At the HSE06+D3 level, orthorhombic BrCl (bromine(I) chloride) [No. 63] shows a volume of 29.1 Å³/atom.
According to DFT-r2SCAN, orthorhombic Cd2 F7 K3 [No. 36] has a formation energy of -2.74 eV/atom.
According to DFT-r2SCAN, hexagonal Ca1 Cu1 Li1 Zn3 [No. 187] has a root-mean-square Fermi velocity of 6.22 10⁵ m/s.
According to DFT-HSE06, monoclinic disodium carbonate has a theoretical least direct gap of 5.83 eV, a density of 2.54 g/cm³ and an energy above competing phases of -228 meV/atom. When it is measured, the density is 2.5 g/cm³ (powder, 298 K, approximate value).
At the r2SCAN+rVV10 level, rhombohedral H1 Nb1 Te2 [No. 160] shows a volume of 20.6 Å³/atom.
At the DFT-r2SCAN level, hexagonal B7 Ru5 [No. 187] shows a density of 8.49 g/cm³, an energy above competing phases of -2 meV/atom, a cohesive energy of 6.59 eV/atom and a states at Fermi level of 0.21 per eV per atom.
According to r2SCAN+U, orthorhombic Co3 Li1 O4 [No. 65] has a formation energy of -1.39 eV/atom.
At the DFT-PBE level, hexagonal Be1 Si1 Y1 [No. 194] shows a volume of 17.4 Å³/atom.
According to r2SCAN+rVV10, tetragonal Au1 K1 Po1 [No. 129] has a density of 7.84 g/cm³, an energy above competing phases of 155 meV/atom, a cohesive energy of 2.83 eV/atom and a states at Fermi level of 0.06 per eV per atom.
According to DFT-HSE06, GaAlHfS5 [P-3m1] has a theoretical least direct gap of 1.75 eV.
At the r2SCAN+rVV10 level, CsLiMoO4 [R3] (remark: without LO-TO splitting) shows a highest zone-center phonon frequency of 945 cm-1. In experiments on CsLiMoO4 (F-43m), the highest zone-centre phonon is 925 cm⁻¹ (single crystal, stimulated Raman scattering).
According to r2SCAN+rVV10, orthorhombic ScO(OH) (scandium oxide hydroxide) [No. 36] has a formation energy of -2.86 eV/atom. As measured, ScO(OH) (orthorhombic) has a formation enthalpy of -1093.3 kJ/mol, or -2.8328 eV/atom (298 K).
At the PBEsol, Reuss's bound at 300 K level, cubic Be2C (diberyllium carbide) [No. 225] shows a Reuss bulk modulus at 300 K by PBEsol of 195.1 GPa.
According to r2SCAN+rVV10, rhombohedral Bi1 Cs1 Pb2 S4 [No. 166] (non-spin-polarized) has a density of 6.43 g/cm³ and a cohesive energy of 3.52 eV/atom.
According to rev-vdW-DF2, SnGeI4 [P21/m] has a theoretical band gap of 1.18 eV.
According to PBEsol, Reuss's bound at 300 K, cubic Ga1 La6 Lu1 [No. 225] has a Reuss bulk modulus at 300 K by PBEsol of 35.3 GPa.
At the DFT-r2SCAN level, PdGe [Pm-3m] shows a least plasma energy over polarisations of 7.93 eV, a share of sunlight that a flat surface absorbs of 24 %, a plasmonic quality −ε1/ε2 at 800 nm of 1.99, a reflectance at 800 nm of 87 %, a transmittance of daylight through a film 10 nm thick of 43 % and a contrast of the reflectance between polarisations at 800 nm of 0 points.
According to DFT-PBEsol, tetragonal Ba1 Sb2 Te1 [No. 123] (wavelength: 633, thickness: 10) has a least plasma energy over polarisations of 6.53 eV, a ratio of the second-greatest to the greatest of the three principal plasma energies of 0.95, a reflectance at 633 nm of 73 %, a plasmonic quality −ε1/ε2 at 633 nm of 1.13, a lightness L* of 87 and a redness a* of 0.00.
At the DFT-r2SCAN level, tetragonal Cu1 K1 Na2 O2 [No. 107] shows a density of 2.98 g/cm³, an energy above competing phases of 7 meV/atom and a cohesive energy of 3.33 eV/atom.
At the r2SCAN, from the optical spectrum level, rhombohedral Pd3 Sb8 Zn1 [No. 148] shows a plasma energy of the free electrons of 3.89 eV.
According to DFT-r2SCAN, hexagonal Br6 Ca1 Ra2 [No. 189] has an electronic permittivity of 3.57.
At the rev-vdW-DF2 level, orthorhombic H4 K4 O1 [No. 38] shows an energy above competing phases of 13 meV/atom.
According to DFT-r2SCAN, tetragonal F5 K1 O1 Rb2 Ti1 [No. 79] has a volume of 17.4 Å³/atom.
At the a learned potential, quasi-harmonic to first order, on a structure that the potential relaxed and DFT didn't level, NiAlSi2P4 [I-42m] shows a mean linear thermal expansion at 300 K by a learned potential of 3.7 10⁻⁶/K, a mean linear thermal expansion from 300 to 1000 K by a learned potential of 4.8 10⁻⁶/K, a mean Grüneisen parameter at 300 K by a learned potential of 0.60, a thermal pressure coefficient at 300 K by a learned potential of 1.15 MPa/K, a thermal expansion along a at 300 K by a learned potential of 4.1 10⁻⁶/K and a thermal expansion along b at 300 K by a learned potential of 4.1 10⁻⁶/K.
At the DFT-r2SCAN level, orthorhombic Li4 Na5 S12 Ta3 [No. 31] shows a largest coupling of a longitudinal thickness vibration of 18.8 %, a largest longitudinal piezoelectric strain coefficient of 73.4 pC/N, a largest longitudinal piezoelectric stress coefficient of 0.61 C/m², a largest transverse coefficient e31,f of a clamped film of 0.86 C/m², a largest longitudinal piezoelectric voltage coefficient of 589.3 mV m/N and a largest harvesting figure e31,f²/ε of 9.0 GPa.
According to r2SCAN+rVV10, AgCdScI6 [P1] has a density-of-states mass of the electrons of 3.81 mₑ, an electron mass in the lightest direction of 1.22 mₑ, an electron mass in the heaviest direction of 6.24 mₑ, an electrons' distance to the next band at their edge of 0.34 eV, a density-of-states mass of the holes of 2.49 mₑ and a hole mass in the lightest direction of 0.76 mₑ.
According to DFT-r2SCAN, hexagonal Li1 Nb1 Te2 [No. 194] has a rise of pressure for each kelvin at fixed volume and 300 K by r2SCAN of 2.47 MPa/K.
At the DFT-HSE06 level, Hg2Si2O5 [P1] shows a theoretical least direct gap of 4.60 eV and a density of 5.25 g/cm³.
At the DFT-r2SCAN level, cubic Au1 Ga4 [No. 229] shows a mean absorption of a small sphere in water from 700 to 1350 nm of 1.8 μm² per μm³ and a mean absorption of a small sphere in water from 400 to 700 nm of 7.4 μm² per μm³.
At the PBEsol, from the optical spectrum level, cubic K1 O3 Tc1 [No. 221] (wavelength: 633, thickness: 20) shows a plasma energy of the free electrons of 5.61 eV.
At the DFT-r2SCAN level, hexagonal Pb1 Pt2 Y1 [No. 194] shows a volume of 21.1 Å³/atom.
According to DFT-HSE06, hexagonal TlInSe2 (thallium indium selenide) [No. 194] has a theoretical least direct gap of 1.21 eV. When TlInSe2 (TlSe type, I4/mcm) is measured, the smallest direct gap is 1.36 eV (single crystal, forbidden direct transition, extrapolated to zero pressure, optical absorption).